Computed values

| compound | space group | case | lab value | functional | result |
|---|---|---|---|---|---|
| B3 AlP | - | uniaxial strain ∥ [111]: +2% | - | PET-OMAD-S (machine-learned potential) | strain-induced change in total energy 3.494 meV atom⁻¹; stress along the uniaxial loading direction (positive for tension) 2.737 GPa |
| AlB₃P₄ | P-43m | - | - | WC | energy of mixing ΔE_mix (reference states: BP and AlP, both in space group F-43m) 257.8 meV atom⁻¹ |
| hexagonal NiSb | - | - | - | LAK | density of states within about 0.2 eV of the Fermi energy 0.462 states/eV per atom; average band velocity magnitude at EF 6.511 10⁵ m/s |
| C | R-3m | - | C (Fd-3m): volume = 5.67 Å³/atom (303 K, diffraction) | rev-vdW-DF2 | volume per atom 9.0 Å³/atom |